DFT results

Within r2SCAN meta-GGA, a (111)-oriented cubic TiGa₃ surface (Pm-3m) (slab thickness = 6.8 Å) is found to have a workfunction of 4.50 eV.
a (10-10)-oriented hexagonal close-packed Zr surface (slab thickness = 13.8 Å) was studied in r2SCAN meta-GGA, where its calculated bandgap energy equals 0.00 eV. As measured, bulk Zr (hexagonal, P63/mmc) has a band gap of 0 eV (a metal, no gap).
Within HSE06 hybrid DFT, a (100)-oriented tetragonal TiSnO₄ surface (I-4m2) (slab thickness = 7.8 Å) is found to have a conduction band minimum below the vacuum level of 4.06 eV.
monoclinic In₂Ga₃AlAs₃P₃ (Cm) was studied in GFN1-xTB (tight binding), where its volume equals 23.5 Å^3/atom.
Within PBEsol+D3(BJ), a (100)-oriented orthorhombic Ga₂NAs surface (Pmn2₁) (slab thickness = 3.6 Å) is found to have an E_vac − E_VBM of 5.54 eV.
Within DFT-LDA, orthorhombic Si (Cmcm) is found to have a volume of 19.6 Å^3/atom. In experiments on Si (Fd-3m), the volume is 20.02 Å³/atom (diffraction).
InAlSe3 (R3c) was studied in DFT (PBE) (remark: doubtful: it includes the strain energy of another functional's geometry), where its formation energy per atom equals -0.59 eV atom⁻¹.
monoclinic Ni₃Te₄ (C2/m) was studied in DFT-LDA, where its density of states N(E) averaged over approximately EF ± 0.4 eV equals 0.590 states/eV per atom.